Simulation summary

With HSE06, we obtain for Sc at the Ru position in FeSi-type ruthenium monosilicide (1 out of 16) a calculated widest band gap in the vicinity of the Fermi level of 0.488 eV and a calculated E_LUMO − E_HOMO of 0.000 eV. When undoped RuSi (P213) is measured, the band gap is 0.31 eV (activated resistivity).
Calculations on Nb10Ga6C (space group P-31m) with r2SCAN yield an a of 7.747 Å and a c-axis lattice parameter of 5.260 Å.
Calculations on a neutral Pd antisite on the Pt site (next to 4 Pd, 6 Pt and 2 V) in VPt4Pd2 (space group C2/m, no. 12) (28-atom supercell, elemental reference states) with r2SCAN yield a defect formation enthalpy ΔH_f of 0.13 eV.
Calculations on the (010) surface of NbRhNi (space group Amm2) (3.6 Å film) with r2SCAN yield a mean nearest-neighbor separation of 2.416 Å, a distance between the top and bottom atomic planes of the slab of 2.698 Å and a shortest interatomic distance of 2.337 Å.
Calculations on a neutral interstitial B atom in Hf3ZrIn3 (space group P63/m, no. 176) (28-atom simulation cell) with rev-vdW-DF2 yield a mean density of states in a window of roughly ±0.4 eV centred on E_F of 0.688 states/eV per atom.
With PBEsol, we obtain for Co at the Cu position in CaCu2SiS4 (space group I-42m, no. 121) (1 out of 8) a calculated E_LUMO − E_HOMO of 0.000 eV.
Calculations on Zr3Pt3Zn2Ga (space group Amm2, no. 38) with PBEsol yield a calculated band gap E_g of 0.00 eV.
Calculations on Sr2PdGe2 (space group C2/m, no. 12) with SevenNet-l3i5 (machine-learned potential) yield a shear modulus (VRH average) of 18.02 GPa, a Young's modulus (Voigt–Reuss–Hill average) of 47.16 GPa, a Poisson's ratio (Voigt–Reuss–Hill average) of 0.308, an aggregate compressional wave velocity V_P of 3.494 km/s, a polycrystalline shear wave velocity of 1.840 km/s and an elastic-constant Debye temperature T_D of 205.1 K.
With GW (G₀W₀@r2SCAN), we obtain for a sheet of HfVSnS6 (space group Cm) (1 layer) a calculated band gap E_g of 1.13 eV.
Calculations on Zn2ZrGe2 (space group Cmcm, no. 63) with MS-B86bl (remark: doubtful: it includes the strain energy of another functional's geometry) yield a formation enthalpy of -0.39 eV atom⁻¹.
Calculations on Sn4GeSe10 (space group C2/m, no. 12) with rVV10 yield a formation enthalpy of -0.25 eV atom⁻¹.
With r2SCAN, we obtain for Cd at the Mn position (site 1 of 2) in Ti3Mn2 (space group P4/mmm, no. 123) (1 out of 16) (remark: doubtful: the cells may be in different spin or electronic states, so their differences needn't come from the stated change) a mean density of states in a window of roughly ±0.4 eV centred on E_F of 1.000 states/eV per atom, a degree of spin polarisation around E_F of -33.27 % and a net spin magnetic moment per cell of 13.68 μ_B.
With r2SCAN, we obtain for TlNO2 (space group P3121) a shear modulus (VRH average) of 10.23 GPa, a Young's modulus (Voigt–Reuss–Hill average) of 27.27 GPa, an elastic tensor component C11 of 41.35 GPa, an elastic tensor component C12 of 20.08 GPa, an elastic tensor component C13 of 19.17 GPa and an elastic tensor component C33 of 44.58 GPa.
Calculations on SnGe5Si8 (space group Imm2, no. 44) with LDA yield a calculated E_LUMO − E_HOMO of 0.000 eV.
Calculations on the (010) Ga2SSeTe surface (space group Cm, no. 8) (3.9 Å slab) with PBEsol yield a calculated minimum direct band gap of 2.026 eV.
Calculations on YNi3AlTl (space group Imma, no. 74) with HSE06 yield a mean density of states in a window of roughly ±0.4 eV centred on E_F of 0.552 states/eV per atom.
Calculations on a neutral Rh vacancy in ScRhZn4 (space group F-43m, no. 216) (24-atom simulation cell) with PBEsol (remark: doubtful) yield a net spin magnetic moment per cell of 0.938 μ_B.
With v2-sregTM, we obtain for the (10-10) surface of La2Rh3Zn (space group P63/mmc) (14.5 Å film) a mean density of states in a window of roughly ±0.2 eV centred on E_F of 0.692 states/eV per atom.
Calculations on Fe5Si (space group P-3m1, no. 164) with HSE12s yield a mean density of states in a window of roughly ±0.2 eV centred on E_F of 0.173 states/eV per atom, a degree of spin polarisation around E_F of 19.60 % and a largest local magnetic moment (spin contribution) of 3.065 μ_B.
Calculations on a 2D slab of ZrTiTe4 (space group C2/m, no. 12) (1-layer slab) with LDA (remark: doubtful) yield a work function Φ of 5.04 eV.
With r2SCAN+rVV10, we obtain for a neutral Mo antisite on the Ni site in NiMoF6 (space group R-3, no. 148) (32-atom simulation cell) (remark: doubtful: the result may have an error that comes from the set-up or the analysis) a largest local magnetic moment (spin contribution) of 1.909 μ_B.
With r2SCAN, we obtain for Zn substituting for Pb in pyrite-type PbO2 (space group Pa-3) (12.5% Zn) an a of 5.325 Å, a ⟨d_NN⟩ (dopant site, 6-fold coordination) of 2.107 Å and a relative change in volume per atom of -2.341 %.
Calculations on Sn at the Al position in Ga5AlAs2Sb4 (space group Pm, no. 6) (1 out of 4) with HSE06 (remark: doubtful) yield a ΔE_sub of 1.17 eV.
Calculations on the (001) Y5Bi4S surface (space group I4/m, no. 87) (6.1 Å slab) with HSE06 yield a work function Φ of 3.53 eV.